We ran WC on Al3BN2P2 [P-4m2] (+1.6% equibiaxial strain in (001)) and found that its theoretical energy band gap is 0.56 eV.

When Cu2InGaTe4 [I-42m] (+1.5% equibiaxial strain in (001)) is calculated with PBEsol, the volume is 28.5 Å^3/atom.

When Bi2Sb2S3Se3 [R3m] is calculated with DD-RSH-CAM, the theoretical energy band gap is 0.78 eV.

When Hf2C [P-31m] is calculated with SG4, the density of states N(E) averaged over approximately EF ± 0.2 eV is 0.818 states/eV per atom.

We ran evGW0@PBEsol on Ag2Al2SO3 [Pc] and found that its theoretical energy band gap is 2.18 eV.

We ran r2SCAN on wurtzite CdSe [P63mc] (at 8 GPa) and found that its theoretical energy band gap is 1.36 eV. Measurements on CdSe (P63mc) at ambient pressure find a band gap of 1.7 eV (bulk).

When Ag4InSn [Amm2] is calculated with r²SCAN+SOC, the theoretical energy band gap is 0.00 eV.

We ran r2SCAN on Zr2VAl3 [R-3m] (+1.2% strain applied along the [0001] axis) and found that its net spin moment is 0.22 μB per atom.

When LaGa6AlN8 [P-42m] is calculated with PBEsol, the lowest Γ-point phonon frequency excluding acoustic modes (imaginary reported as negative) is 92.15 cm⁻¹, the ⟨ε∞⟩ is 6.657, the direction-averaged lattice contribution to the thermal conductivity at room temperature is 19.04 W/(m·K), the in-plane (⊥ c) lattice thermal conductivity at room temperature is 22.56 W/(m·K), the c-axis lattice thermal conductivity at room temperature is 11.99 W/(m·K) and the lattice thermal conductivity (κxx + κyy + κzz)/3 at room temperature with one isotope per element is 19.70 W/(m·K).

When zirconium trisulfide [P2_1/m] (+2.25% strain applied along the [100] axis) is calculated with PBEsol on HSE06 bands+SOC, the directionally averaged electron mobility at room temperature is 46.85 cm²/Vs, the electron mobility μe in the loading direction at room temperature is 41.47 cm²/Vs, the electron mobility μe at room temperature averaged over directions normal to the stress axis is 49.55 cm²/Vs, the isotropically averaged hole mobility (T = 300 K) is 30.84 cm²/Vs, the hole mobility along the stress direction at room temperature is 47.82 cm²/Vs and the mean transverse hole mobility μh (⊥ loading axis, T = 300 K) is 22.35 cm²/Vs. When ZrS3 (P21/m) is measured, the electron mobility is 10.3 cm²/(V s) (2.3e+16 carriers per cm³, 289 K, Hall mobility, Hall effect).

We ran DD-r²SCANH on BaCdS2O8 [R-3] (fixed BaMgS2O8 cell) and found that its theoretical Eg (direct) is 9.178 eV.

When LaPtGe2Si [I4mm] is calculated with r2SCAN, the density of states N(E) averaged over approximately EF ± 0.2 eV is 0.249 states/eV per atom, the direction-averaged Drude plasma frequency is 4.769 eV, the ab-plane unscreened plasma frequency is 5.415 eV, the Drude plasma frequency for light polarized along c is 3.094 eV, the mean ρ0 × λ over crystal directions is 18.58 10⁻¹⁶ Ω m² and the basal-plane ρλ is 14.64 10⁻¹⁶ Ω m².

We ran PBEsol on Ba2CaPbTe4 [P2/m] and found that its formation enthalpy is -1.38 eV per atom.

We ran PET-MAD-S 1.6+D3(BJ) (machine-learned potential) on Cs2PtF4Cl2 [I4/mmm] (-2% uniaxial strain along [001]) and found that its volume is 21.8 Å^3/atom.

When ScAuSe2 [R3m] is calculated with r2SCAN, the formation enthalpy is -1.12 eV per atom.

We ran r²SCAN+D3(BJ) on GeSbTe3 [R-3] and found that its formation enthalpy is -0.11 eV per atom.